DFT results

wurtzite BeO in P63mc, +2.25% shear strain between [0001] and [11-20] by TPSS → calculated energy gap 7.40 eV [measured: unstrained BeO (P63mc): band gap 10.6 eV]
TiSi in F4̄3m, No. 216, at 12 GPa by PBEsol → atomic volume 20.2 Å3/atom
GeSiO₄ in Cmmm, No. 65, at 6 GPa by PBE → static dielectric constant 12.3
NiSb2 in Pnnm, -1.5% biaxial strain in the (010) plane by r2SCAN → density of states within about 0.2 eV of the Fermi energy 0.382 states/eV per atom, total energy per atom referenced to zero strain 6.523 meV per atom, half-trace of the in-plane stress tensor (compression negative) -3.224 GPa
SiO₂ in P6₃22, No. 182 by non-SCC DFTB (tight binding) → atomic volume 14.7 Å3/atom [measured: SiO2 (P3221): volume 12.56 Å³/atom (diffraction)]
TlNb₃ in Pm3̄n, No. 223 by PET-OMAD-S (machine-learned potential) → ΔEf 0.15 eV/atom
Sn₂Cu₃Ag₃ in Pm, No. 6, -3% biaxial strain in the (001) plane by PBEsol → density of states within about 0.2 eV of the Fermi energy 0.255 states/eV per atom, total energy per atom referenced to zero strain 11.00 meV per atom, half-trace of the in-plane stress tensor (compression negative) -3.253 GPa
Ga₂ScBN₄ in P3m1, No. 156, on the lattice of ScAl2BN4 by HSE06 → calculated energy gap 3.40 eV
SnSiO₄ in C2/c, No. 15 by PBE → calculated lowest direct bandgap 2.660 eV
ZrGeO₄ in I4̄m2, No. 119, +1.5% biaxial strain in the (110) plane by LDA → calculated energy gap 3.13 eV
InAlAsBi in R3m, No. 160, on the lattice of InAlAsSb by PBEsol (remark: without LO-TO splitting) → top zone-centre optical mode 361 cm⁻¹
InTlNP in R3m, No. 160, at 6 GPa by PET-MAD-S 1.6 (machine-learned potential) → atomic volume 19.8 Å3/atom
SnGeSSe₃ in P3m1, No. 156 by LDA (remark: doubtful: it includes the strain energy of another functional's geometry) → ΔEf -0.27 eV/atom
antifluorite Be₂Si, +1% biaxial strain in the (001) plane, other dimensions held by r2SCAN → density of states within about 0.2 eV of the Fermi energy 0.121 states/eV per atom, total energy per atom referenced to zero strain 1.644 meV per atom, half-trace of the in-plane stress tensor (compression negative) 2.161 GPa
Ta₂Mo₂CN₃ in P3m1, No. 156 by MACE-MPA-0 (machine-learned potential) (remark: without LO-TO splitting) → top zone-centre optical mode 543 cm⁻¹
PbZrBa₂O₆ in P4/mmm, No. 123, +2.4% biaxial strain in the (001) plane by HSE06@PBE → calculated energy gap 1.62 eV